Simulation summary

Compound  Symmetry  Case  Method  Remark  Result  observed
ordered PbSe0.4Te0.6  R-3m, rhombohedral  -  PET-OMat-S (machine-learned potential)  -  E_f -0.47 eV per atom  -
tin monoxide  Pmn21, orthorhombic  applied [001]–[100] shear of +1.8%  rev-vdW-DF2  -  strain energy 0.450 meV atom⁻¹; σ_shear 0.393 GPa  -
BaFe2S4  P6322  -  DFT-PBEsol  -  maximum site-projected spin moment 2.669 μ_B  -
ZrMoN2  P-3m1, trigonal  using the TiMoN2 cell parameters  DFT-PBEsol  -  theoretical energy gap 0.00 eV  -
W2Mo5  C2/m  -1.5% uniaxial strain along [001]  DFT-PBEsol  -  N(E) within ~0.2 eV of EF 0.564 states/eV per atom; strain energy 3.860 meV atom⁻¹; uniaxial stress (+ tensile, − compressive) -5.309 GPa  -
tetragonal rutile vanadium dioxide  -  (110)-layered antiferromagnetic order  DFT-PBE  -  volume per atom 9.9 A^3/atom  VO2 (P42/mnm): volume = 9.77 Å³/atom (diffraction)
ordered Ni2Ge0.5Si0.5  Pmc21, orthorhombic  -  SevenNet-l3i5 (machine-learned potential)  -  E_f -0.45 eV per atom  -
Ag5NiF8  R-3m, rhombohedral  -  PBE+U  -  a-axis lattice constant 6.803 Å; unit cell dimension c 17.28 Å  -
w-aluminum nitride  -  +1% uniaxial strain parallel to [1-100]  DFT-PBEsol  -  frequency of the lowest Γ-point optical mode (negative values denote imaginary frequencies) 235.3 cm⁻¹; average high-frequency dielectric constant 4.573  unstrained AlN (P63mc): electronic permittivity = 4.6
Mg2GeSiO6  R3  -  DFT-HSE06  -  theoretical direct band gap 6.627 eV  -
ordered KBr0.5I0.5  P4/mmm, tetragonal  -  DFT-r2SCAN  doubtful  directionally averaged hole effective mass (harmonic mean) 0.988 m_e  -
Ga3ScO6  R-3, rhombohedral  -  MACE-MPA-0+D3(BJ) (machine-learned potential)  -  aggregate shear-wave velocity VS 3.758 km s⁻¹; elastic-constant Debye temperature TD 575.9 K  -
Fe4Co3Ni  Pmm2  -1% biaxial strain in the (010) plane  EAM (force field)  -  volume per atom 11.2 A^3/atom  -
cubic perovskite BaCrO3  Pm-3m  -  PET-OMat-S (machine-learned potential)  not the ground state  volume per atom 12.6 A^3/atom  -
cubic zinc sulphide  -  under biaxial strain of -1% in the (111) plane  WC  -  frequency of the lowest Γ-point optical mode (negative values denote imaginary frequencies) 288.7 cm⁻¹  -
YScHf2O7  C2, monoclinic  -  RPBE  -  electron effective mass m* 0.55 m_e  -
tin dioxide  Fd-3m, cubic  -  HSE06@PBE  -  theoretical direct band gap 3.284 eV  SnO2 (P42/mnm): band gap = 3.6 eV (bulk)
CsGaOSe  Pmm2, orthorhombic  at a pressure of 1 GPa  DFT-PBEsol  -  longest O bond length in the first coordination shell 1.948 Å; volumetric strain -2.290 %  -
In6MoO12  R-3, rhombohedral  -  CHGNet 0.3.0 (machine-learned potential)  -  volume per atom 12.8 A^3/atom  -
CsYCdSe3  Cmcm, orthorhombic  applied [010]–[001] shear of +2.4%  DFT (LDA)  doubtful  electron effective mass m* 0.53 m_e  -
Ba2ZrPbO6  I4/m, tetragonal  -  DFT-PBEsol  without LO-TO splitting  top zone-centre optical mode 720 cm⁻¹  -
ordered GaTe0.5Se0.5  P-3m1, trigonal  -  optB88-vdW  doubtful: the gap is so narrow that the bands may be inverted  directionally averaged hole effective mass (harmonic mean) 0.109 m_e  -
PtNi5  Pmmm, orthorhombic  -3% uniaxial strain parallel to [001]  SCAN  -  N(E) within ~0.2 eV of EF 1.151 states/eV per atom; spin polarization ratio near the Fermi energy -71.64 %; maximum site-projected spin moment 0.849 μ_B  -
SiO2  Ima2  +2% biaxial strain in the (001) plane, other dimensions held  WC  -  strain energy 5.323 meV atom⁻¹; avg. in-plane stress (+ = tension) 2.459 GPa  -
SrBiO2Cl  Cmcm, orthorhombic  -  DFT (LDA)  -  volume per atom 18.6 A^3/atom  -
h-boron nitride  -  under biaxial strain of +2.4% in the (0001) plane, other dimensions fixed  DFT (LDA)  -  electron effective mass m* 0.50 m_e  -
MoGeSi  I4mm, tetragonal  under biaxial strain of +1.2% in the (110) plane  r2SCAN+rVV10  -  theoretical energy gap 0.00 eV  -
LiAgSe  P21, monoclinic  under biaxial strain of +0.5% in the (001) plane  DFT-PBEsol  -  longest Li bond length in the first coordination shell 3.396 Å; lattice strain perpendicular to the (001) planes -0.517 %  -
NbSSe  -  2D sheet, in-plane εxx = εyy = +0.75%  PET-OMAD-S (machine-learned potential)  -  frequency of the lowest Γ-point optical mode (negative values denote imaginary frequencies) 157.5 cm⁻¹  -
Mo3N2  R-3m, rhombohedral  -  PET-MAD-S 1.6 (machine-learned potential)  -  E_f -0.20 eV per atom  -
ordered In0.5Ga0.5Se  I222, orthorhombic  under biaxial strain of +2.4% in the (001) plane  PET-OMAD-S (machine-learned potential)  -  volume per atom 25.1 A^3/atom  -
ordered Cd0.25Zn0.75S0.5Se0.5  R3m, rhombohedral  -  Stillinger-Weber (force field)  without LO-TO splitting  top zone-centre optical mode 448 cm⁻¹  -